Within PBE, In2AlPAs2 [Cm] is found to have a mean atomic volume of 26.5 Å³/atom.

Within GFN1-xTB (tight binding), PbGe4C5 [R3m] is found to have a mean atomic volume of 13.3 Å³/atom.

Experiment gives Sb2Ge3O9 (P63/m) a volume of 14.83 Å³/atom (diffraction). Sb2Ge3O9 [P63/m] was studied in MACE-MPA-0+D3(BJ) (machine-learned potential), where its mean atomic volume equals 15.3 Å³/atom.

Pb2TiSnO6 [Amm2] was studied in PBE, where its mean atomic volume equals 13.9 Å³/atom.

GaAlO3 [R32] was studied in PBEsol, where its mean atomic volume equals 9.1 Å³/atom.

MgCd3O4 [P-43m] was studied in PBE+D3(BJ), where its mean atomic volume equals 15.3 Å³/atom.

Within PBEsol, WTaSTe3 [Pm] is found to have a mean atomic volume of 23.8 Å³/atom.

In the lab, PtBi2 (Pa-3) shows a volume of 25.09 Å³/atom (diffraction). Within MACE-MPA-0 (machine-learned potential), pyrite-type PtBi2 [Pa-3] is found to have a mean atomic volume of 26.6 Å³/atom.

In experiments on BaRuO3 (R-3m), the volume is 13.78 Å³/atom (diffraction). Within PBEsol, cubic perovskite BaRuO3 [Pm-3m] is found to have a mean atomic volume of 12.7 Å³/atom.

Ta4RuNi [I422] was studied in MACE-MPA-0 (machine-learned potential), where its mean atomic volume equals 16.4 Å³/atom.

InAlO3 [Cm] was studied in PBE, where its mean atomic volume equals 11.6 Å³/atom.

BaNi2As2 [C2/m] was studied in SevenNet-l3i5 (machine-learned potential), where its mean atomic volume equals 20.6 Å³/atom.

Co4AlSiO8 [F-43m] was studied in MACE-MPA-0 (machine-learned potential), where its mean atomic volume equals 10.1 Å³/atom.

Al5P3N2 [R3m] was studied in PET-MAD-S 1.6 (machine-learned potential), where its mean atomic volume equals 16.0 Å³/atom.

Nb3W3C5 [Cm] was studied in PET-OMAD-S (machine-learned potential), where its mean atomic volume equals 11.2 Å³/atom.

Experimentally, VCo3 (P6/mmm) has a volume of 11.21 Å³/atom (diffraction). VCo3 [I4/mmm] was studied in PET-OMat-S (machine-learned potential), where its mean atomic volume equals 11.1 Å³/atom.

Experimentally, SiO2 (P41212) has a volume of 14.27 Å³/atom (diffraction). Within CHGNet 0.3.0 (machine-learned potential), α-cristobalite SiO2 [P41212] is found to have a mean atomic volume of 15.5 Å³/atom.

Measurements on LiRhAl2 (Fm-3m) find a volume of 13.35 Å³/atom (diffraction). Within PBEsol, LiRhAl2 [Fm-3m] is found to have a mean atomic volume of 13.4 Å³/atom.

ZnCdSc4O8 [R3m] was studied in PBEsol, where its mean atomic volume equals 12.6 Å³/atom.

TiNb5CrWC4 [Pm] was studied in PBEsol, where its mean atomic volume equals 12.9 Å³/atom.

Ta3Nb4VN8 [Cm] was studied in MACE-MPA-0 (machine-learned potential), where its mean atomic volume equals 10.7 Å³/atom.

Cd3F2Cl4 [I4/mmm] was studied in PBEsol, where its mean atomic volume equals 26.8 Å³/atom.

As measured, AgInTe2 (I-42d) has a volume of 33.02 Å³/atom (diffraction). Within PBE, AgInTe2 [Fdd2] is found to have a mean atomic volume of 35.0 Å³/atom.

Within r2SCAN, TiBi2AlO6 [R-3] is found to have a mean atomic volume of 11.6 Å³/atom.